Simulation summary

MoSe<sub>2</sub>, 2D sheet by HSE06@PBE => electron affinity (EA) 3.33 eV
DyCdSrSbO<sub>6</sub> [F-43m] by MACE-MPA-0 (machine-learned potential) (remark: without LO-TO splitting) => highest-frequency Γ mode without LO–TO splitting 780 1/cm
HfZrO4 [Pc] by hybrid DFT (HSE06) => calculated band gap 5.61 eV
cubic perovskite KMnF3 [Pm-3m] by HSEsol => calculated band gap 4.96 eV
argutite (GeO<sub>2</sub>) by rigid-ion Morse (force field) => mean atomic volume 9.4 Å^3/atom [experimental value: volume 9.26 Å³/atom (diffraction)]
PbBrI [P3m1], +1.6% biaxial strain in the (0001) plane by DFT (PBEsol) => calculated minimum direct band gap 2.264 eV
aluminum chloride [#167] by DFT-LDA => elastic stiffness coefficient c<sub>33</sub> 121.7 GPa, elastic stiffness coefficient c<sub>44</sub> 46.92 GPa
FeMnLi<sub>2</sub>O<sub>4</sub> [P2], +1.5% uniaxial strain parallel to [010] by DFT (PBEsol) => net magnetic moment μ 0.00 μB/atom
AlGaAsSb [R3m] by PET-OMat-S+D3(BJ) (machine-learned potential) => lowest zone-center optical phonon frequency (negative if imaginary) 51.22 1/cm
RhCuAl4 [I422], +1% uniaxial strain along [110] by MACE-MPA-0 (machine-learned potential) => strain energy E<sub>s</sub> 0.819 meV per atom, uniaxial stress (tension positive) 1.726 GPa
ZrCs<sub>2</sub>Cl<sub>3</sub>I<sub>3</sub> [R3m] by DFT (PBEsol) => mean atomic volume 38.6 Å^3/atom
Ru<sub>3</sub>PbO<sub>8</sub> [C2/m], ε = -3% along [001], all other strain components zero by MACE-MPA-0 (machine-learned potential) => strain energy E<sub>s</sub> 6.978 meV per atom, uniaxial stress (tension positive) -6.301 GPa
VPbSe<sub>3</sub> [Pm-3m] by DFT (PBEsol) (remark: not the ground state) => mean atomic volume 22.9 Å^3/atom
Ge<sub>5</sub>Sn<sub>3</sub> [P3m1] by PET-OMat-S (machine-learned potential) => mean atomic volume 28.5 Å^3/atom
ZrTi2SnS8 [C2/m] by PBE+D3(BJ) => E<sub>form</sub> -1.18 eV/atom
fcc Pt by DFT (r2SCAN) => DOS within ~0.2 eV of E<sub>F</sub> 1.790 states/eV per atom, average v<sub>F</sub> 4.207 10⁵ m/s, Hill shear modulus 48.45 GPa, Hill Young's modulus E<sub>H</sub> 137.0 GPa, elastic stiffness coefficient c<sub>11</sub> 318.1 GPa, elastic stiffness coefficient c<sub>12</sub> 239.5 GPa [experimental value: shear modulus 64.2 GPa (pure, drawn), Young's modulus 168 GPa (293 K), C11 347 GPa (fcc), C12 250 GPa (single crystal)]
VLiF<sub>4</sub> [I4<sub>1</sub>md] by DFT (PBEsol) => highest spin moment of any atom 1.480 Bohr magnetons
hcp Ru [P63/mmc], at 6 GPa by DFT (PBE) => mean atomic volume 13.5 Å^3/atom [experimental value: Ru (P63/mmc) at ambient pressure: volume 13.55 Å³/atom (diffraction)]
Ge<sub>3</sub>Si [R3m] by DFT (r2SCAN) (remark: without LO-TO splitting) => highest-frequency Γ mode without LO–TO splitting 403 1/cm
GaBaLiF<sub>6</sub> [P-31c], -0.5% uniaxial strain parallel to [0001] by SevenNet-0+D3(BJ) (machine-learned potential) => mean atomic volume 14.9 Å^3/atom
AlGa<sub>2</sub>Sc<sub>3</sub>N<sub>6</sub> [Cm], pressurized to 12 GPa by r2SCAN+D3(BJ) => calculated minimum direct band gap 2.588 eV
GaBAsSb [R3m] by DFT-LDA => E<sub>form</sub> 0.23 eV/atom
Al<sub>2</sub>CuCo [P4/mmm], +1.5% uniaxial strain parallel to [001] by DFT (PBE) => mean transverse strain ε<sub>trans</sub> -0.573 %
Sr<sub>5</sub>As<sub>3</sub>H [P6<sub>3</sub>/mcm] by DFT (PBEsol) => mean atomic volume 26.6 Å^3/atom [experimental value: volume 27.93 Å³/atom (diffraction)]
AlB<sub>7</sub>N<sub>8</sub> [Fmm2], pressurized to 0.5 GPa by GFN1-xTB (tight binding) => calculated band gap 2.09 eV
AsTe [Fm-3m], (111)-plane biaxial strain: -1% by DFT (PBE) => strain energy E<sub>s</sub> 0.799 meV per atom, mean biaxial stress (tension positive) -0.596 GPa
Si<sub>3</sub>Ge<sub>5</sub> [Pm], (010)-plane biaxial strain: +1% by Tersoff (force field) => mean atomic volume 21.9 Å^3/atom
α-WO<sub>3</sub> [P4/nmm], (001)-plane biaxial strain: -2% by DFT (r2SCAN) (remark: doubtful) => direction-averaged hole mass m<sub>h</sub> (harmonic mean) 1.547 m_0
hexagonal close-packed Mg, (0001)-plane biaxial strain: -1% by DFT (PBEsol) => DOS within ~0.2 eV of E<sub>F</sub> 0.408 states/eV per atom, average v<sub>F</sub> 9.823 10⁵ m/s, strain energy E<sub>s</sub> 1.190 meV per atom, mean biaxial stress (tension positive) -0.865 GPa
Co<sub>2</sub>RhRu [Cm] by DFT (PBEsol) => DOS within ~0.2 eV of E<sub>F</sub> 1.300 states/eV per atom, average v<sub>F</sub> 2.717 10⁵ m/s, spin polarization near the Fermi level 1.25 %, highest spin moment of any atom 1.416 Bohr magnetons
LuVGe4 [F222] by SevenNet-0 (machine-learned potential) => E<sub>form</sub> -0.28 eV/atom
CdMgTe<sub>2</sub> [P-4m2] by DFT (PBEsol) => mean atomic volume 33.8 Å^3/atom